DFT results

According to PBE, magnesium titanate (C2/m, monoclinic) ((001)-plane biaxial strain: +3%) (remark: doubtful) has an electron effective mass of 4.58 m_e.
According to SCAN, Zr2N2O (I4/mmm, tetragonal) (remark: doubtful) has a hole mass (harmonic mean over directions) of 0.668 m_e.
At the mBJ level, KNaMgF4 (I4mm, tetragonal) ((001)-plane biaxial strain: -2.4%) shows a computed smallest direct gap of 10.94 eV.
According to PBEsol, Si2CGe (P-4m2, tetragonal) has a lattice constant a of 3.411 Å, a lattice constant c of 5.114 Å, a density of 3.929 g/cm³ and a mean distance to the nearest neighbour of 2.058 Å.
According to MACE-MPA-0 (machine-learned potential), MnFePdNi5 (Amm2, orthorhombic) (-2.4% axial strain in the [010] direction) has a volume of 11.9 Å³/atom.
At the PET-OMAD-S (machine-learned potential) level, ordered ZnSe0.8Te0.2 (I-4m2, tetragonal) shows a volume of 23.5 Å³/atom.
At the PBE level, ordered Sn0.125Ge0.625Si0.25 (Cm, monoclinic) shows a volume of 24.2 Å³/atom.
At the GFN1-xTB (tight binding) level, 2H-tungsten diselenide (P63/mmc, hexagonal) ((0001)-plane biaxial strain: -2%) shows a volume of 18.2 Å³/atom. When unstrained WSe2 (P63/mmc) is measured, the volume is 20.15 Å³/atom (diffraction).
At the PBEsol level, Zr2HfN3 (Immm) (on the lattice of Zr2TiN3) shows a mean distance to the nearest neighbour of 2.213 Å and a mean distance from the Hf site to its 6 nearest neighbours of 2.206 Å.
According to PBEsol, β-LiPb (Pm-3m, cubic) has an elastic constant C44 of 17.43 GPa, a Poisson's ratio (Hill average) of 0.340, a longitudinal speed of sound in a polycrystal of 2.566 km/s, a transverse speed of sound in a polycrystal of 1.264 km/s and an elastic Debye temperature of 151.8 K.
At the PBE+D3(BJ) level, ordered SnS0.5SeTe0.5 (P3m1, trigonal) shows a lattice constant a of 3.854 Å, a lattice constant c of 12.00 Å, a density of 5.972 g/cm³, a mean distance to the nearest neighbour of 2.739 Å, a shortest distance from S to its first shell of neighbours of 2.645 Å and a longest distance from S to its first shell of neighbours of 2.645 Å.
According to rev-vdW-DF2, 4H-silver (P63/mmc, hexagonal) (remark: without LO-TO splitting) has a highest zone-center phonon of 171 cm-1.
According to PET-OMat-S (machine-learned potential), Ti2NiCu (P21/m, monoclinic) (remark: without LO-TO splitting) has a highest zone-center phonon of 306 cm-1.
According to PBE+D3(BJ), HfZrSnS6 (P3m1, trigonal) has a hole mass (harmonic mean over directions) of 0.697 m_e.
According to PET-MAD-S 1.6 (machine-learned potential), MoCo2B4 (Immm) (+1.5% biaxial strain in the (010) plane) has a volume of 8.2 Å³/atom. In the lab, unstrained MoCo2B4 (Immm) shows a volume of 8.34 Å³/atom (diffraction).
According to GFN1-xTB (tight binding), WMoSe4 (Pmmn) (+0.5% biaxial strain in the (010) plane) has a computed band gap of 1.27 eV. In the lab, Mo0.5W0.5Se2 (monolayer, P63/mmc) shows an optical gap of 1.57 eV (monolayer, 300 K, photoluminescence).
According to PBE, Y6AlN7 (C2/m, monoclinic) has a formation energy of -1.48 eV/atom.
According to LDA, Zn6Te5Se (P31m, trigonal) has a volume of 26.9 Å³/atom.
According to rVV10, BaPbZr2O6 (Pmm2, orthorhombic) (+1.5% axial strain in the [001] direction) has an energy relative to the unstrained cell of 1.574 meV/atom and a uniaxial stress, positive in tension of 2.214 GPa.
According to PBEsol, a sheet of TiOCl has a work function of 5.16 eV.
According to MACE-MPA-0 (machine-learned potential), PtNiGa2 (P4/mmm, tetragonal) ((001)-plane biaxial strain: +2.4%) has a volume of 14.2 Å³/atom.
At the PET-OMat-S (machine-learned potential) level, MgLiSn (F-43m, cubic) shows a bulk modulus of 43 GPa.
At the RPBE level, ordered Hf0.5Ti0.5O2 (I-4m2, tetragonal) ((110)-plane biaxial strain: +1%) shows a computed band gap of 2.16 eV. In experiments on Hf0.5Ti0.5O2 (orthorhombic, Pbcn), the optical gap is 3.42 eV (nanostructure, nanocrystalline sputtered film, allowed indirect transition, optical transmission).
According to PBEsol, TiCo2Be (Fm-3m, cubic) has a formation energy of -0.46 eV/atom.
According to PBE, Tl2As2HfS6 (P-3, trigonal) has a computed smallest direct gap of 1.924 eV.
At the PBE level, TiMoCo4 (P-6m2, hexagonal) (sheared by +1.2% between the [0001] and [1-100] axes) shows a mean distance to the nearest neighbour of 2.436 Å, a shortest distance from Mo to its first shell of neighbours of 2.681 Å and a longest distance from Mo to its first shell of neighbours of 2.901 Å.
According to PBEsol, C2GeSi (C2/m) has a volume of 11.1 Å³/atom.
At the r²SCANh level, ordered Si0.625Ge0.375 (P-43m, cubic) (-1.5% axial strain in the [110] direction) shows a computed smallest direct gap of 0.975 eV.
According to r2SCAN, Hg6SSe3Te2 (P3m1, trigonal) (remark: doubtful) has a formation energy of -0.19 eV/atom.
According to PBEsol, α-cristobalite silica (+2% axial strain in the [001] direction) (remark: without LO-TO splitting) has a highest zone-center phonon of 1194 cm-1. Experimentally, unstrained SiO2 (P41212) has a highest zone-centre phonon of 1196 cm⁻¹ (powder, infrared spectroscopy).
According to PBEsol, ordered ZnSe0.25Te0.75 (P-4m2, tetragonal) has a volume of 26.5 Å³/atom.
According to LDA, Zn3PSb (Pmm2, orthorhombic) (biaxially strained by +2.4% in the (001) plane, cell otherwise fixed) (remark: doubtful) has an energy relative to the unstrained cell of 10.81 meV/atom.